TiWGe (P-62m); PET-OMat-S (machine-learned potential); volume: 15.9 Å³ per atom
Ag3Cu3Sb2 (Pmm2); PET-OMat-S (machine-learned potential); volume: 17.7 Å³ per atom
AuSn (P3m1, No. 156); DFT (PBE); volume: 25.2 Å³ per atom; vs experiment: AuSn (P63/mmc): volume 22.35 Å³/atom (diffraction)
ordered SnS0.5Se0.5 (Pmn2_1, No. 31); DFT-LDA; volume: 24.3 Å³ per atom
ordered Sn0.5Si1.5GeC (Pm, No. 6), biaxial ε∥ = +1.6%, (010) plane; SevenNet-0 (machine-learned potential); volume: 16.8 Å³ per atom
HfCoCuAl (Pmm2, No. 25); r2SCAN meta-GGA; volume: 14.3 Å³ per atom
NaCl-type lanthanum monoantimonide; PET-OMat-S (machine-learned potential); volume: 35.1 Å³ per atom; vs experiment: volume 33.93 Å³/atom (diffraction)
ScNaF4 (R-3m, No. 166), uniaxially strained by +0.8% along [0001]; PET-MAD-S 1.6 (machine-learned potential); volume: 12.1 Å³ per atom; vs experiment: unstrained ScNaF4 (P31): volume 12.50 Å³/atom (293 K, diffraction)
MoReS4 (P-6m2, No. 187); rev-vdW-DF2; volume: 17.7 Å³ per atom
K2PtCl6-type Rb2MoCl6; r2SCAN meta-GGA; volume: 27.8 Å³ per atom
AlB3N4 (Imm2, No. 44), at 6 GPa; GFN1-xTB (tight binding); volume: 9.0 Å³ per atom
cubic Rb2SiF6 (Fm-3m); DFT (PBEsol); volume: 16.5 Å³ per atom
GaAlAsSb (R3m), +2% biaxial strain in the (0001) plane; DFT-LDA; volume: 26.0 Å³ per atom
Zr3TiO8 (C222), -2.25% biaxial strain in the (100) plane; rigid-ion Morse (force field); volume: 13.2 Å³ per atom
Na3Cd (Fm-3m, No. 225); WC; volume: 28.8 Å³ per atom
Au2PbP2 (Cmcm, No. 63), biaxial ε∥ = +0.75%, (010) plane; DFT (PBE); volume: 21.9 Å³ per atom; vs experiment: unstrained Au2PbP2 (Cmcm): volume 20.64 Å³/atom (diffraction)